Computed values

| Compound | Symmetry | Case | Method | Remark | Formation energy [eV atom⁻¹] | measured |
|---|---|---|---|---|---|---|
| B2 PdCu | Pm-3m, cubic | - | r²SCAN | - | -0.13 | formation enthalpy -25.3 kJ/mol |
| ZnAsP | R3m, rhombohedral | - | MACE-MPA-0 (machine-learned potential) | - | 0.18 | - |
| Na4SiGeO6 | Cm | 2 + 2 superlattice | PBEsol+D3 | doubtful: it includes the strain energy of another functional's geometry | -2.12 | - |
| rutile NbO2 | - | - | RPA@r²SCAN | - | -2.62 | formation enthalpy -797 kJ/mol (rutile type) |
| Ti2C | Fd-3m, cubic | - | r²SCAN | - | -0.79 | - |
| PtNiGe | P4/nmm | - | GGA-PBEsol | - | -0.42 | - |
| YPtNiIn | P63mc, hexagonal | - | vdW-DF-C09 | doubtful: it includes the strain energy of another functional's geometry | -0.67 | - |
| Ta4MoWFe2 | P4/mmm, tetragonal | periodic 1/1 multilayer | r²SCAN | doubtful | -0.07 | - |
| Mo2RhNi | Pmmn, orthorhombic | - | WC | doubtful: it includes the strain energy of another functional's geometry | -0.13 | - |
| PdPbSe | Pca21, orthorhombic | - | r²SCAN | - | -0.43 | - |
| Ti4GeB2P | P-6m2, hexagonal | - | PET-OMat-S (machine-learned potential) | - | -0.69 | - |
| AlGaTe2 | P4/mmm | 3 + 3 superlattice | DFT-LDA | doubtful: it includes the strain energy of another functional's geometry | -0.25 | - |
| CdSbP | R3m, rhombohedral | - | PET-OMat-S (machine-learned potential) | - | 0.15 | - |
| HfInN2 | P4/mmm, tetragonal | periodic 3/3 multilayer | GGA-PBEsol | - | -0.80 | - |
| Ca4Cu3Ag3Ga2 | R-3m | 1 + 1 superlattice | GGA-PBEsol | - | -0.27 | - |
| Pt2Si | I4/mmm | - | r²SCAN | - | -0.77 | formation enthalpy -213.4 kJ/mol |
| RhIn2 | Fm-3m, cubic | - | BLYP | doubtful: it includes the strain energy of another functional's geometry | -0.21 | - |
| TiRh4ZnCdAl | P4/mmm, tetragonal | periodic 1/1 multilayer | PET-MAD-S 1.6 (machine-learned potential) | - | -0.72 | - |
| LaGaTeSe | Pm, monoclinic | periodic 2/2 multilayer | MACE-MPA-0 (machine-learned potential) | - | -1.23 | - |
| Ti2Rh | C2/m, monoclinic | - | DFT-LDA | doubtful: it includes the strain energy of another functional's geometry | -0.50 | - |
| LaCl2I | P21/m, monoclinic | - | revTPSS | doubtful: it includes the strain energy of another functional's geometry | -2.23 | - |
| ordered PdAl0.5Ga0.5 | P4/mmm, tetragonal | periodic 1/1 multilayer | rev-vdW-DF2 | - | -0.70 | - |
| V2InC | P63/mmc | - | GGA-PBEsol | - | -0.44 | - |
| RuO2 | Pa-3 | - | r²SCAN | - | -1.16 | RuO2 (P42/mnm): formation enthalpy -72.8 kcal/mol (298 K) |